Simulation summary

HSE06 run on TlBr (Cmcm, orthorhombic) finished: calculated smallest direct gap = 2.719 eV; vs experiment: TlBr (Pm-3m): smallest direct gap = 3.05 eV (optical)
HSE06+D3 run on HfZrS3Te (Pm), sheet, 1 layer finished: calculated smallest direct gap = 0.699 eV
MGGAC run on (010) LiMgInO3 surface (Imm2, orthorhombic), 4.3 Å film finished: calculated smallest direct gap = 2.975 eV
HSE06+D3(BJ) run on SnPtS3Se (Cm, monoclinic), 2D slab, 2 layers finished: calculated smallest direct gap = 2.167 eV
LAK run on (100) Al2MoO6 surface (P42/mnm, tetragonal), 9.0 Å film finished: calculated smallest direct gap = 1.081 eV
HSEsol run on (010) Bi3SeS3 surface (P21/m, monoclinic), 7.7 Å film finished: calculated smallest direct gap = 0.973 eV
HSE06 run on (11-20) CdHgTe2 surface (P3m1, trigonal), 6.9 Å film finished: calculated smallest direct gap = 2.103 eV
PBEsol+D3(BJ) run on (001) SrH4N2 surface (I41/amd, tetragonal), 8.2 Å film finished: calculated smallest direct gap = 2.223 eV
HSE06 run on (100) CsLiMgS2 surface (I-4m2, tetragonal), 8.3 Å film finished: calculated smallest direct gap = 3.946 eV
HSEsol run on (001) Ga2Al3N5 surface (C2/m, monoclinic), 9.2 Å film finished: calculated smallest direct gap = 3.311 eV; vs experiment: Ga2Al3N5 (alloy, P63mc): band gap = 5.0 eV (film, 10 K, band-edge photoluminescence peak)
r2SCAN+rVV10 run on PbBrI (Pnma, orthorhombic) finished: calculated smallest direct gap = 3.087 eV
HSE06 run on RbAg2Cl3, slab cut parallel to the (010) plane, about 8 Å thick (on the ordered crystal's own axes), with Au for the outermost Ag finished: calculated smallest direct gap = 2.015 eV
sX-LDA run on (101) Cu2ZnI4 surface (I-42m, tetragonal), 5.3 Å film finished: calculated smallest direct gap = 3.817 eV; vs experiment: Cu2ZnI4 (I-42m): band gap = 3.1 eV (film, optical absorption)
HSE06+D3 run on InBr3 (C2/m, monoclinic), 2D slab, 2 layers finished: calculated smallest direct gap = 4.117 eV
mBEEF run on Cs2CaClI3 (Immm), (100) surface, 10.7 Å film finished: calculated smallest direct gap = 4.669 eV
PBEsol run on (110) YSc2In2N5 surface (I4/mmm, tetragonal), 7.0 Å film finished: calculated smallest direct gap = 0.307 eV